trigonal tantalum disilicide [P3<sub>1</sub>12], W incorporated on the Si sublattice (W<sub>Si</sub>), 1/18 substitution by PBEsol -> density of states within about 0.4 eV of the Fermi level 0.343 states/eV per atom
hexagonal N<sub>2</sub>PSnZr<sub>4</sub>(11-20) surface [P-6m2], thickness t = 6.7 Å by PBEsol -> surface energy 1.9 J/m²
Pt2B [Fddd], (010) surface, 8.6 Å film by PET-MAD-S 1.6 (machine-learned potential) -> surface energy 1.6 J/m²
P [Amm2] by HSE06+D3(BJ) -> calculated widest gap near the Fermi level 0.955 eV, calculated gap between filled and empty levels 0.955 eV [experiment: P (black phosphorus (orthorhombic), Cmce): band gap = 0.33 eV (4.4 K, scanning tunneling spectroscopy)]
orthorhombic AlRbS<sub>2</sub> [Ama2] by SevenNet-0+D3(BJ) (machine-learned potential) -> bulk modulus 12 GPa
211 MAX phase AlCNb<sub>2</sub>, Pt incorporated on the Al sublattice (Pt<sub>Al</sub>), 1/8 substitution by HSE06 (remark: doubtful) -> substitution energy 0.1 eV
Rb2CaMgSb2 [P-4m2] by PBEsol+D3(BJ) -> calculated widest gap near the Fermi level 1.122 eV, calculated gap between filled and empty levels 1.122 eV
orthorhombic O<sub>8</sub>SiSn<sub>3</sub> [Immm] by PBEsol -> mean electronic relative permittivity 4.369, long-wavelength refractive index (mean over directions) 2.090
hexagonal magnesium boron nitride [P6<sub>3</sub>/mmc] by DSH -> calculated widest gap near the Fermi level 3.567 eV, calculated gap between filled and empty levels 3.567 eV
Ca4RhAu3 [R-3m] by PBEsol (remark: without LO-TO splitting) -> top optical phonon 220 cm⁻¹
CaTi2O4-type magnesium chromite by r²SCAN (remark: not the ground state) -> lattice constant a 2.874 Å, lattice constant b 9.492 Å, lattice constant c 9.668 Å [experiment: a = 2.851, b = 9.489, c = 9.679 Å (powder, X-ray diffraction, on the paper's own axes)]
rhombohedral Pd<sub>2</sub>Y<sub>3</sub> [R-3], neutral H in an interstitial position (H<sub>i</sub>), 30-site supercell by r²SCAN -> density of states within about 0.4 eV of the Fermi level 0.898 states/eV per atom
monoclinic BiLuO<sub>4</sub> [C2/c], neutral He in an interstitial position (He<sub>i</sub>), 24-site supercell by LDA -> calculated widest gap near the Fermi level 2.981 eV, calculated gap between filled and empty levels 0.770 eV
hexagonal C<sub>2</sub>SbSiTi<sub>4</sub>(11-20) surface [P-6m2], thickness t = 7.8 Å by r²SCAN -> density of states within about 0.2 eV of the Fermi level 0.459 states/eV per atom
alpha-nickel molybdate, Mg incorporated on the Ni sublattice (Mg<sub>Ni</sub>) (site 1 of 2), 1/4 substitution by r²SCAN -> net spin moment of the cell 5.998 μB, largest spin moment on one atom 1.653 μB
tetragonal MgNbPt<sub>2</sub>(110) surface [P4/mmm], thickness t = 8.1 Å by PBEsol -> surface energy 2.2 J/m²